DFT (r2SCAN) predicts that AuAg (I41/amd) (started as I41/amd) has a density of states within about 0.2 eV of the Fermi level of 0.249 states/eV per atom, a mean Fermi velocity of 12.60 10⁵ m/s, a shear modulus (Hill average) of 28.95 GPa, a Young's modulus (Hill average) of 80.78 GPa, an elastic constant C11 of 151.7 GPa and an elastic constant C12 of 111.9 GPa.
vdW-DF3-opt2 gives ZrTe (F-43m) a density of states within about 0.2 eV of the Fermi level of 1.865 states/eV per atom and a mean Fermi velocity of 2.184 10⁵ m/s.
OFR2 gives TiTaIrCo$_{5}$ (Pmm2, no. 25) a density of states within about 0.2 eV of the Fermi level of 0.890 states/eV per atom.
hybrid DFT (HSE06) gives Co$_{4}$PtNi (P$\bar{6}$m2, no. 187) a density of states within about 0.2 eV of the Fermi level of 0.324 states/eV per atom, a spin polarisation near the Fermi level of -21.04 % and a largest spin moment on one atom of 2.313 μB.
SCAN predicts that CaYPd$_{4}$Si$_{2}$P$_{2}$ (P4mm, no. 99) (+3% uniaxial strain along [110]) has a density of states within about 0.2 eV of the Fermi level of 0.393 states/eV per atom, an energy relative to the unstrained cell of 4.259 meV/atom and a uniaxial stress, positive in tension of 2.542 GPa.
BEEF-vdW gives Nb$_{3}$TeSe$_{5}$ (Cm, no. 8) a density of states within about 0.2 eV of the Fermi level of 0.416 states/eV per atom.
DFT-PBEsol predicts that D019 Fe$_{3}$Ge (P6$_{3}$/mmc, no. 194) has a density of states within about 0.2 eV of the Fermi level of 0.718 states/eV per atom, a spin polarisation near the Fermi level of -25.97 % and a largest spin moment on one atom of 2.077 μB. Experimentally, it has an ordered moment of 2 μB (hexagonal kagome, Mn3Sn type, for Fe).
DFT (LDA) gives VRuFeIn (F-43m) a density of states within about 0.2 eV of the Fermi level of 0.299 states/eV per atom and a mean Fermi velocity of 2.398 10⁵ m/s.
DFT (LDA) gives Ca6AlFeO2 (Fm-3m) a density of states within about 0.2 eV of the Fermi level of 1.294 states/eV per atom, a spin polarisation near the Fermi level of -59.94 % and a largest spin moment on one atom of 2.533 μB.
DFT (r2SCAN) gives B11 TiAu (P4/nmm, no. 129) (+1.5% biaxial strain in the (110) plane) a density of states within about 0.2 eV of the Fermi level of 0.505 states/eV per atom, a mean Fermi velocity of 4.194 10⁵ m/s, an energy relative to the unstrained cell of 6.518 meV/atom and a mean in-plane stress, positive in tension of 4.268 GPa.
DFT-PBEsol predicts that WMoRuCu (Pmm2, no. 25) (at 2.5 GPa) has a density of states within about 0.2 eV of the Fermi level of 0.741 states/eV per atom and a mean Fermi velocity of 3.971 10⁵ m/s.
DFT (LDA) gives L12 Mn$_{3}$Ge (Pm$\bar{3}$m, no. 221) (+1.6% biaxial strain in the (111) plane) a density of states within about 0.2 eV of the Fermi level of 1.398 states/eV per atom, a mean Fermi velocity of 1.342 10⁵ m/s, a spin polarisation near the Fermi level of -39.66 % and a largest spin moment on one atom of 2.226 μB. Experiment gives unstrained Mn3Ge (Pm-3m) an ordered moment of 0.87 μB (powder, for Mn, saturation magnetisation per Mn).
DFT (LDA) gives Ca3PdGa3Ge2 (P-62m) a density of states within about 0.2 eV of the Fermi level of 0.326 states/eV per atom.
DFT (LDA) gives Ag$_{5}$NiSn$_{2}$ (R3m, no. 160) (on the lattice of Cu5NiSn2) a density of states within about 0.2 eV of the Fermi level of 0.265 states/eV per atom.
DFT-PBEsol predicts that Y$_{3}$GaO (Pm$\bar{3}$m, no. 221) has a density of states within about 0.2 eV of the Fermi level of 0.519 states/eV per atom, a shear modulus (Hill average) of 54.54 GPa, a Young's modulus (Hill average) of 136.9 GPa, an elastic constant C11 of 178.7 GPa, an elastic constant C12 of 50.55 GPa and an elastic constant C44 of 48.97 GPa.
SCAN+rVV10 gives Fe$_{5}$Pt$_{3}$ (I4/mmm, no. 139) (on the lattice of Fe5Co3) a density of states within about 0.2 eV of the Fermi level of 0.902 states/eV per atom, a spin polarisation near the Fermi level of -75.05 % and a largest spin moment on one atom of 2.908 μB.